Simulation summary

crystal & space group & system & theory & result & experimental value \\
\hline
L10 NiFe & P4/mmm, No. 123 & - & PBEsol & a 2.468 Å; unit cell dimension c 3.533 Å & a = 2.533, c = 3.582 Å (tetrataenite, tetraauricupride type, primitive tetragonal cell, Z=1) \\
Ta2Ga3 & P4/m & In substituting for Ga (next to 4 Ga and 8 Ta), 1 in 18 & PBE & substitutional energy 0.73 eV & - \\
GeSi5 & Imm2, No. 44 & (010) face, hydrogen-terminated film, 11.7 Å thick & PBE & nucleus-to-nucleus film thickness excluding hydrogen atoms 9.767 Å; shortest distance between non-H atoms 2.362 Å & - \\
B1 lead(II) selenide & - & - & PBE & volume per atom 30.1 Å^3/atom & volume = 28.67 Å³/atom (298 K, diffraction) \\